ordered Ga0.25Al0.75N (space group No. 8), under biaxial strain of -1.5% in the (001) plane; PBEsol; volume: 10.5 Å³/atom
gallium nitride (space group No. 194); rVV10; volume: 16.0 Å³/atom; vs measured: GaN (P63mc): volume 11.52 Å³/atom (diffraction)
SmGdLu2S6 (space group No. 11); PBE+U; volume: 23.0 Å³/atom
BaCaTi2O6 (space group No. 123), [001] axis strained uniaxially by -1%; PET-OMAD-S (machine-learned potential); volume: 11.9 Å³/atom
Li3AgCr2O6 (space group No. 12); PBE+U; volume: 9.9 Å³/atom
WSTe (space group No. 187); PET-MAD-S 1.6+D3(BJ) (machine-learned potential); volume: 21.2 Å³/atom
CrW2NbC4 (space group No. 25); WC; volume: 10.1 Å³/atom
Ni2PF (space group No. 156); PBE; volume: 12.6 Å³/atom